Calculated properties

In the lab, Fe5Si3 (Mn5Si3 type, P63/mcm) shows an ordered moment of 1.55 μB (for Fe, other of two inequivalent Fe sites). We ran r²SCAN on Fe₅Si₃ in Cmmm, No. 65 and found that its density of electronic states g(E) within roughly 0.4 eV on either side of the Fermi level is 0.406 states/eV per atom, its spin polarisation in the vicinity of the Fermi level is 47.17 %, its max. atomic spin moment ms is 2.870 μB and its orbital magnetic moment of the most magnetic element is 0.006 μB.

When a neutral O interstitial in NbCo4Ag in F-43m (24-atom cell) is calculated with GGA-PBEsol, the density of electronic states g(E) within roughly 0.4 eV on either side of the Fermi level is 1.212 states/eV per atom, the spin polarisation in the vicinity of the Fermi level is -35.83 %, the cell spin magnetic moment is 8.57 μB and the max. atomic spin moment ms is 0.905 μB.

We ran LAK on the point defect W_Ta (site 2 of 2) in K₂BaTa₃O₉ in P3̄m1, No. 164 (1 out of 6) and found that its density of electronic states g(E) within roughly 0.4 eV on either side of the Fermi level is 0.166 states/eV per atom.

When the point defect Cd_Bi (next to 1 Bi and 3 Pd) in PtPd₃Bi₈ in R3̄, No. 148 (1 out of 16) is calculated with GGA-PBEsol, the density of electronic states g(E) within roughly 0.4 eV on either side of the Fermi level is 0.471 states/eV per atom.

When the point defect Sn_Si in Fe₄IrCoSi₂ in P4̄m2, No. 115 (1 out of 8) is calculated with mBEEF, the density of electronic states g(E) within roughly 0.4 eV on either side of the Fermi level is 0.358 states/eV per atom, the spin polarisation in the vicinity of the Fermi level is 24.16 %, the cell spin magnetic moment is 40.16 μB and the max. atomic spin moment ms is 2.914 μB.

When RuRh2 in P-3m1 is calculated with GGA-PBEsol, the density of electronic states g(E) within roughly 0.4 eV on either side of the Fermi level is 1.105 states/eV per atom.

When ordered In₀.₂₅Ga₀.₇₅Se in Pm3̄m, No. 221 is calculated with optB88-vdW, the density of electronic states g(E) within roughly 0.4 eV on either side of the Fermi level is 0.406 states/eV per atom and the maximum phonon frequency at Γ (simulation cell) is 161.2 cm^-1.

We ran HSE on the neutral point defect Si_Co (site 2 of 2) in RuCo₃Si₈ in Fmmm, No. 69 (supercell size: 24 atoms) and found that its density of electronic states g(E) within roughly 0.4 eV on either side of the Fermi level is 0.225 states/eV per atom.

We ran OFR2 on Hf₂Nb₂CN₂ in C2, No. 5 and found that its density of electronic states g(E) within roughly 0.4 eV on either side of the Fermi level is 0.418 states/eV per atom.

When MgSc2Al9 in P4/mmm is calculated with r²SCAN, the density of electronic states g(E) within roughly 0.4 eV on either side of the Fermi level is 0.350 states/eV per atom.

When the neutral point defect V_Zr (site 2 of 3) in ordered Zr₁.₅Ti₀.₅CSn in P3m1, No. 156 (supercell size: 32 atoms) is calculated with TPSS, the density of electronic states g(E) within roughly 0.4 eV on either side of the Fermi level is 0.367 states/eV per atom.

Experiment gives YVO3 (Pnma) an ordered moment of 1.6 μB (distorted perovskite, below 71 K, for V, neutron scattering). We ran LDA on YVO₃ in Pnma, No. 62 and found that its density of electronic states g(E) within roughly 0.4 eV on either side of the Fermi level is 0.483 states/eV per atom, its spin polarisation in the vicinity of the Fermi level is 95.27 % and its max. atomic spin moment ms is 1.969 μB.